DFT results

1. α-arsenic(III) telluride, two-dimensional structure, 2-layer-thick film: r2SCAN meta-GGA electron affinity (EA) 4.21 eV
2. zinc-blende InAs (F-43m), (110) surface, 10.9 Å film: DFT (PBE) electron affinity (EA) 4.28 eV [lab value: electron affinity 4.9 eV (single crystal, (110) face, photoelectric threshold minus gap)]
3. AlAs (Pa-3), (001) surface, 10.4 Å film: r2SCAN meta-GGA electron affinity (EA) 4.06 eV [lab value: AlAs (F-43m): electron affinity 3.5 eV (approximate value)]
4. BiSbTe3 (R3m), sheet, 1 layer: PBE+D3(BJ) electron affinity (EA) 4.27 eV
5. CaF2HfO2(11-20) slab (No. 160), 7.4 Å thin film: DFT (PBEsol) electron affinity (EA) 1.49 eV
6. tungstenite (tungsten(IV) sulfide) (No. 194), two-dimensional structure, 5-layer-thick film: DFT-LDA electron affinity (EA) 4.36 eV [lab value: WS2 (R3m): electron affinity 3.62 eV (film, 1 layer, inverse photoemission with UPS)]
7. B3N2P(11-20) slab (No. 156), 6.9 Å thin film: DFT (PBEsol) electron affinity (EA) 4.70 eV
8. α-germanium(II) selenide (No. 62), two-dimensional structure, number of layers: 1: r2SCAN meta-GGA electron affinity (EA) 3.32 eV [lab value: GeSe (Pnma): electron affinity 4.27 eV (ionisation energy less the band gap)]